Calculated properties

| Crystal | Symmetry | Case | Functional | Remark | Result | experimental value |
|---|---|---|---|---|---|---|
| CuGeO3 | P21/c | +1.5% biaxial strain in the (001) plane | r²SCAN | - | lattice constant a 4.947 angstrom; b 6.834 angstrom; lattice parameter c 6.226 angstrom; density 5.828 g/cm^3; mean nearest-neighbor separation 1.839 angstrom; shortest O nearest-neighbour distance 1.791 angstrom | unstrained CuGeO3 (Pmma): density = 5.1 g/cm³ (300 K) |
| MoPtGa | Cmmm, no. 65 | - | r²SCAN | - | lattice constant a 3.876 angstrom; b 11.77 angstrom; lattice parameter c 4.011 angstrom; density 13.10 g/cm^3; mean nearest-neighbor separation 2.607 angstrom; shortest Mo nearest-neighbour distance 2.516 angstrom | - |
| Sn3SeTe2 | C2/c | -1.6% biaxial strain in the (001) plane | r²SCAN | - | lattice constant a 7.509 angstrom; b 13.13 angstrom; lattice parameter c 7.778 angstrom; density 6.327 g/cm^3; mean nearest-neighbor separation 3.054 angstrom; shortest Sn nearest-neighbour distance 3.012 angstrom | - |
| triclinic CuWO4 | - | at 6 GPa | r²SCAN | doubtful: the cell's symmetry or starting geometry may have kept it from a lower structure | lattice constant a 4.538 angstrom; b 4.899 angstrom; lattice parameter c 5.604 angstrom; density 8.299 g/cm^3; mean nearest-neighbor separation 1.872 angstrom; shortest O nearest-neighbour distance 1.805 angstrom | CuWO4 (P-1) at ambient pressure: density = 7.5 g/cm³ (298 K); CuWO4 (triclinic cuproscheelite, P-1): a = 4.709, b = 5.845, c = 4.884 Å (powder x-ray diffraction, on the paper's own axes) |